formula & space group & system & method & remark & result & expt. \\
\hline
TaSiC$_2$ & P6$_3$mc & (10$\bar{1}$0) facet, 11.1 Å thin film & DFT-PBEsol & - & average nearest-neighbor distance 1.921 Å; slab thickness d between the centres of the outermost atoms 10.13 Å; shortest interatomic distance 1.827 Å & - \\
In2Ga3P2Sb3 & Imm2 & - & DFT (LDA) & doubtful: it includes the strain energy of another functional's geometry & In$_5$P$_2$Sb$_3$–Ga$_5$P$_2$Sb$_3$ mixing energy (Imm2 endmembers as reference) -6.224 meV atom⁻¹ & - \\
Y$_3$ThP$_8$ & Pm & - & PET-OMat-S (machine-learned potential) & doubtful: the cell and its end members may not have kept one structure & ThP$_2$–YP$_2$ mixing energy (Pnma endmembers as reference) 30.53 meV atom⁻¹ & - \\
MoRu$_2$Al & Fm$\bar{3}$m & (110) facet, 8.6 Å thin film & DFT-PBEsol & - & specific surface energy 2.42 J/m^2 & - \\
ordered Na$_{0.5}$Li$_{0.5}$MnO$_2$ & Pmm2 & nickel incorporated on the manganese sublattice (site 2 of 2), 25% Ni-doped & DFT-PBEsol & - & calculated E$_{gap}$ (HOMO-LUMO) 0.025 eV & - \\
LiAg & P6$_3$/mmc & - & PW91 & - & formation energy from the elements -0.18 eV per atom & - \\
Sr$_2$Pd$_2$In & C2/c & - & SevenNet-0 (machine-learned potential) & - & V/N 26.4 A^3/atom & volume = 25.54 Å³/atom (diffraction) \\
FePtSi$_4$ & R$\bar{3}$m & neutral silicon vacancy (3-fold site), supercell of 24 atoms & DFT-PBEsol & - & mean outward displacement of first-shell atoms from the defect site -0.035 Å; greatest distance moved by any host atom 0.120 Å & - \\